Calculated properties

| Formula | Space group | Case | lab value | Method | Remark | Result |
|---|---|---|---|---|---|---|
| Ag2CdO4(001) surface | I41/amd, no. 141 | - | - | the study of adsorption in HSE06+D4 (starting from r²SCAN's structures) | - | energy of adsorption of hydrogen from D4-corrected HSE06 -1.693 eV |
| BiSbTe2S | R3m, no. 160 | - | - | the RPA on parting layers (on PBEsol's orbitals, with optB86b-vdW's spacing and relaxation) | - | exfoliation energy per unit area at the RPA level 18.9 meV Å⁻² |
| CuPd(CN)4 | Cmcm, no. 63 | - | - | HSE06 | - | calculated smallest valence-to-conduction band separation at the same k-point 4.01 eV; bandgap calculated with spin–orbit coupling (SOC) 3.90 eV |
| Pt7Ag3(001) surface | Amm2, no. 38 | - | - | r²SCAN | - | E_surf 1.55 J/m² |
| Lu3SbO7 | Cmcm, no. 63 | - | - | r²SCAN+rVV10 | - | K0 186 GPa |
| YSc2SbTe3 | P21/m | (001) surface | - | r²SCAN | on (001), O next to Y, H to Te and Y | r2SCAN activation energy for H2O dissociation from the gas phase 0.09 eV |
| Mg2SnGeP4 | I-4 | - | - | HSE06 with spin-orbit coupling where it matters, averaged at 300 K, over all directions | - | ⟨mh*⟩ (HSE06) 0.61 m0 |
| Ca5(BO3)3F | Cm, no. 8 | - | - | r²SCAN | - | shear modulus of elasticity 37 GPa; Young's modulus (Y) 97 GPa |
| AgCdInS3 | C2221, no. 20 | neutral Ag vacancy (VAg), Ag-rich regime | - | r²SCAN+rVV10 | - | defect formation enthalpy ΔHf 1.16 eV |
| Zn3TeSe2 | Cc | - | - | r²SCAN+rVV10 | no self-trapped carrier was found | stabilisation energy of the self-trapped hole relative to the delocalised hole 0.00 eV |
| CdGa4Sb4S | Cm, no. 8 | - | - | HSE06+D3 | - | calculated smallest valence-to-conduction band separation at the same k-point 1.11 eV; bandgap calculated with spin–orbit coupling (SOC) 0.96 eV; mass density 5.60 g/cc; energy above the lowest-energy combination of other phases 29 meV/atom |
| Au2WO4 | P-1, no. 2 | - | - | r²SCAN | - | calculated E_gap 1.14 eV |
| GeIr2O6 | C2/m | (001) surface | - | r²SCAN+rVV10 | - | E_surf 1.01 J/m² |
| Mg2Te3O8 | C2/c, no. 15 | - | - | HSE06 | - | calculated E_gap 4.92 eV |
| Hf5Sn4 | P63/mcm, no. 193 | - | - | r²SCAN | - | mass density 11.69 g/cc; energy above the lowest-energy combination of other phases -31 meV/atom; cohesive energy 5.42 eV/atom; density of states at the Fermi level 0.41 per eV per atom |
| Sr2YTaO6 | P21/c, no. 14 | - | - | r²SCAN+rVV10 | - | K0 154 GPa |
| CeMgPd | P-62m | - | - | r²SCAN+rVV10 | the magnetic order is undecided | magnetization M 0.40 μ_B/atom |
| TiNi2Rh | P4/mmm, no. 123 | - | - | r²SCAN | - | E_form -0.56 eV/atom |
| MgCdS2 | Pmc21, no. 26 | - | - | HSE06 | - | calculated smallest valence-to-conduction band separation at the same k-point 3.29 eV; bandgap calculated with spin–orbit coupling (SOC) 3.28 eV |
| Ni2ZnSb(210) surface | Fm-3m, no. 225 | non-spin-polarized | - | r²SCAN | - | E_surf 0.88 J/m² |
| LuAl3SiC4 | P3m1, no. 156 | - | - | HSE06 | - | E_form -0.30 eV/atom |
| Na2SiN2(141) surface | Ibam, no. 72 | - | - | r²SCAN | - | E_surf 0.90 J/m² |
| Ba7MgAs16S32 | P1, no. 1 | - | - | HSEsol | - | E_form -0.76 eV/atom |
| Mg3Si2 | P4/mbm, no. 127 | interstitial Be atom (Be_i) | - | r²SCAN | - | binding energy (BE) of one additional Be atom -1.66 eV; change in cell volume induced by one extra beryllium atom 15.8 Å³; Be-induced change in net cell magnetic moment (one atom added) 0.00 Bohr magnetons |
| Tl2Cu2ZrTe4 | C222, no. 21 | - | - | r²SCAN+rVV10 | - | magnetization M 0.00 μ_B/atom |
| Tl2ZnSnTe4(321) surface | I-42m, no. 121 | - | - | r²SCAN | - | E_surf 0.25 J/m² |
| AgFe2Cl6 | C2, no. 5 | - | - | r²SCAN+U+rVV10 | the magnetic order is undecided | magnetization M 0.11 μ_B/atom |
| Cu3VO6 | Cmc21, no. 36 | - | - | r²SCAN+U | - | magnetization M 0.00 μ_B/atom |
| Hg2GeSe4 | I-4 | - | band gap 1.17 eV (low-temperature tetragonal), band gap 1.17 eV (powder, UV-vis diffuse reflectance) | HSE06 | - | calculated smallest valence-to-conduction band separation at the same k-point 1.24 eV; bandgap calculated with spin–orbit coupling (SOC) 1.10 eV |
| zircon-type YAsO4 | I41/amd, no. 141 | - | - | r²SCAN | - | self-trapped hole (STH) level above Ev 1.75 eV; stabilisation energy of the self-trapped hole relative to the delocalised hole 0.55 eV; O-site self-trapped hole (STH) level above the valence band edge 1.75 eV |
| LaYO2(O2) | Cm, no. 8 | - | - | r²SCAN, of the electrons alone, at long wavelengths | - | optical anisotropy Δn 0.107; RI 2.009 |
| Ba2InO4 | I4/mmm, no. 139 | - | - | r²SCAN | - | E_form -2.28 eV/atom |